First-principles data

In (space group I4/mmm), at 1 GPa
functional: DFT-r2SCAN
mean atomic volume: 25.7 Å³/atom
experiment: In (I4/mmm) at ambient pressure: volume 25.49 Å³/atom (diffraction)

HgSnGeO (space group R3m)
functional: r²SCAN+D3(BJ)
remark: doubtful: it includes the strain energy of another functional's geometry
formation enthalpy: -0.21 eV per atom

TiSnSe4, 2D sheet, +1% in-plane biaxial strain
functional: DFT-PBE
strain energy per atom: 1.800 meV/atom
average in-plane stress (tensile positive): 0.698 N/m

alpha-Al2O3 (space group R-3c)
functional: DFT-PBEsol
mean atomic volume: 8.6 Å³/atom
experiment: volume 8.47 Å³/atom (diffraction)

tetragonal SrC2 (space group I4/mmm)
functional: GW (G0W0@PBE)
calculated band-gap energy: 3.38 eV

HfZr4NbN6 (space group Cm)
functional: BLYP
mean atomic volume: 12.3 Å³/atom

ZrNbCN (space group R3m)
functional: DFT (LDA)
D(E) averaged from about 0.2 eV below to about 0.2 eV above EF: 0.327 states/eV per atom
mean Fermi velocity ⟨vF⟩: 6.768 10⁵ m/s

ordered AlP0.5Sb0.5 (space group R3m), under 8 GPa
functional: DFT-r2SCAN
remark: without LO-TO splitting
highest-frequency Γ mode without LO–TO splitting: 470 1/cm

ZnSiO3 (space group Ibam), uniaxial [010] strain of +0.5%
functional: DFT (LDA)
mh* (harmonic average over directions): 1.628 m₀

CdCl2 (space group R-3m)
functional: PBE+D3(BJ)
ρ_calc: 4.057 g/cm^3
average nearest-neighbor distance ⟨dNN⟩: 2.655 Å
lattice parameter a: 3.858 Å
c-axis length: 17.46 Å
mean Cd-site bond distance (CN = 6): 2.655 Å
experiment: density 4.047 g/cm³ (298 K, specific gravity), a = 3.85, c = 17.46 Å (CdCl2 type)

h-BN (space group P63/mmc), uniaxial [11-20] strain of -2.4%
functional: rev-vdW-DF2
mean atomic volume: 8.8 Å³/atom
experiment: unstrained BN (P63/mmc): volume 9.04 Å³/atom (diffraction)

SnGeSiSe6 (space group P2)
functional: HSE06@PBE
calculated band-gap energy: 1.06 eV

ordered BiSbS1.5Te1.5 (space group Cm), +2% (010) biaxial strain
functional: DFT (LDA)
effective mass of electrons: 0.17 m₀

SiC (space group P-6m2), uniaxial [1-100] strain of -2%
functional: GFN1-xTB (tight binding)
strain energy per atom: 6.632 meV/atom
longitudinal stress in uniaxial tension (+) or compression (−): -6.718 GPa

C54 RuAl2, uniaxial [100] strain of +2%
functional: DFT-PBEsol
calculated band-gap energy: 0.15 eV
experiment: unstrained RuAl2 (Fddd): band gap 0.3 eV (polycrystal, 95% dense, Arrhenius fit of resistivity above 500 K)

Ga2NP (space group R3m), at 12 GPa
functional: BLYP
D(E) averaged from about 0.2 eV below to about 0.2 eV above EF: 0.069 states/eV per atom